| Compound | Space group | Case | Method | Remark | Result | measured |
|---|---|---|---|---|---|---|
| Hg2Rh | P4/mmm | - | rev-vdW-DF2 | - | total magnetic moment per atom 0.00 μB per atom | - |
| TaHfMg3La3O12 | P1 | - | HSE06 | - | computed direct gap Eg^dir 5.77 eV | - |
| PdSiTe | P2_13 | - | r2SCAN | - | modulus of rigidity 53 GPa; modulus of elasticity 136 GPa | - |
| CdMgSr2As2Se | R3m | - | HSE06 | - | computed bandgap 1.69 eV | - |
| ordered Sr0.5Ca2.5WO6 | R3 | - | HSE06 | - | total magnetic moment per atom 0.00 μB per atom | - |
| CsLuTe2 | P63/mmc | - | r2SCAN+rVV10 | - | modulus of rigidity 19 GPa; modulus of elasticity 48 GPa | - |
| Zr28Ti8CoIn8Pb8C20Bi3 | Cm | - | r2SCAN | the magnetic order is undecided | total magnetic moment per atom 0.01 μB per atom | - |
| SnThCsP3 | Cmcm | no spin | r2SCAN | - | mass per unit volume 4.97 g/cm³; cohesive energy Ec 3.81 eV per atom; density of states at the Fermi energy 0.397 per eV per atom | - |
| V11HfO18 | P1 | neutral vacant oxygen site (Va_{O}) | r2SCAN | - | change in total supercell magnetisation on introducing a vacancy -0.23 Bohr magnetons | - |
| Re3InN6 | P6_322 | - | r2SCAN | - | mass per unit volume 10.62 g/cm³ | - |
| Cs2SiTe3 | P42/m | - | HSE06 | - | computed bandgap 1.85 eV | - |
| OsC3O3F2 | P3_1 | - | a learned potential, on a structure that the potential relaxed and DFT didn't | - | volume after relaxation with a machine-learning interatomic potential instead of DFT 18.58 Å³ per atom; formation energy from a machine-learning potential on its own relaxed structure without DFT relaxation -1.171 eV per atom; ML-potential decomposition energy (negative if stable, structure relaxed by the potential and not by DFT) 123 meV atom⁻¹ | - |
| Y8As9S7 | Pm | - | r2SCAN | - | modulus of rigidity 53 GPa; modulus of elasticity 131 GPa | - |
| GaTeI | P21/c | - | r2SCAN | - | enthalpy of formation -0.52 eV per atom | - |
| Ba2PtZrO6 | Fm-3m | - | HSE06 | - | computed bandgap 3.36 eV | - |
| Sr2(SeO4)2·H2O | P3_121 | - | HSE06 | - | computed direct gap Eg^dir 6.08 eV | - |
| SnCoMn2Ti4 | R-3m | - | r2SCAN | - | average volume per atom 15.5 Å³ per atom | - |
| PtYPr | Pnma | - | PBEsol | - | bulk modulus B0 72 GPa | - |
| Rh3In2Al | P2/m | - | r2SCAN | - | bulk modulus B0 180 GPa | - |
| SnNiNb | F-43m | - | r2SCAN | - | modulus of rigidity 70 GPa; modulus of elasticity 183 GPa | - |
| Zr4SiC2N3 | P3m1 | - | r2SCAN | - | average volume per atom 12.1 Å³ per atom | - |
| RuNbSi2 | Pnnm | - | r2SCAN | - | enthalpy of formation -0.65 eV per atom | - |
| 1T-PtS2 | P-3m1 | - | r2SCAN+rVV10 | - | enthalpy of formation -0.45 eV per atom | formation enthalpy = -110 kJ/mol, or -0.381 eV per atom (at 298 K) |
| Sc4Zr2SiN8 | C2/m | - | r2SCAN | - | total magnetic moment per atom 0.00 μB per atom | - |